With PBEsol, we obtain for HfNbTi2O8 (No. 47) (-2.4% biaxial strain in the (001) plane) a near-Fermi-level density of states (DOS, window half-width ≈ 0.4 eV) of 0.378 states/eV per atom, an E_strained − E_unstrained of 26.03 meV atom⁻¹ and an average in-plane stress (σxx + σyy)/2 (tensile > 0) of -15.90 GPa.
Calculations on YCrIr3B (No. 191) with PBE yield a magnetic moment per atom of 0.0 μB/atom.
With PBE, we obtain for In2ScGaO6 (No. 146) (-2.4% uniaxial strain along [11-20], other dimensions held) an average nearest-neighbor distance of 2.027 Å, a shortest Ga–X distance (X in the first shell) of 1.957 Å and a first-shell Ga bond distance (max.) of 2.115 Å.
With WC, we obtain for CaMgTe2 (No. 156) (+3.6% biaxial strain in the (0001) plane, other dimensions held) a calculated energy gap of 2.0 eV.
With PBEsol, we obtain for Ba2MnFeO6 (No. 123) (-2.4% uniaxial strain along [100], other dimensions held) (remark: doubtful) an E_strained − E_unstrained of 6.392 meV atom⁻¹.
Calculations on ordered FeSe0.5Te0.5 (No. 187) with revPBE yield a calculated energy gap of 0.0 eV.
Calculations on zinc-blende ZnSe (F-43m) with PBEsol yield a mean atomic volume of 22 Å^3/atom. Experimentally, it has a volume of 22.76 Å³/atom (diffraction).
With SevenNet-0 (machine-learned potential), we obtain for Co2Pd (No. 71) (+3% biaxial strain in the (001) plane) (remark: doubtful: it relaxed to a cell whose proportions differ from the given one's by over 8%) an E_strained − E_unstrained of 16.57 meV atom⁻¹ and an average in-plane stress (σxx + σyy)/2 (tensile > 0) of 6.775 GPa.
With LAK, we obtain for Si6Ge5C (No. 8) (+5.4% shear strain between [001] and [010]) a calculated minimum direct energy gap of 0.851 eV.
Calculations on Cd5ZnTe6 (No. 156) (+1.5% biaxial strain in the (11-20) plane) with LDA (remark: doubtful) yield an E_strained − E_unstrained of 3.076 meV atom⁻¹.
With r2SCAN, we obtain for ordered Ba0.5Ca0.5ZrO3 (No. 123) an electron band mass of 0.53 m_0.
Calculations on defect chalcopyrite mercury gallium selenide (No. 82) with PET-OMat-S (machine-learned potential) (remark: without LO-TO splitting) yield a highest optical phonon frequency at Γ of 238 cm-1.
With PBE, we obtain for Ga2AlP3 (C2221) a mean atomic volume of 21 Å^3/atom.
Calculations on AsNbS4 (Cm) (on the lattice of SbNbS4) with r2SCAN+D3(BJ) yield an average nearest-neighbor distance of 2.379 Å and a mean distance between the arsenic site and the 6 closest atoms of 2.656 Å.
Calculations on YGaInN3 (No. 156) (on the lattice of YScInN3) with PBEsol yield an average nearest-neighbor distance of 2.301 Å and a mean distance between the gallium site and the 6 closest atoms of 2.253 Å.
Calculations on Cu2WS4 (copper tungsten sulfide) (No. 111) (+1.5% biaxial strain in the (001) plane) with SCAN yield a calculated minimum direct energy gap of 1.816 eV.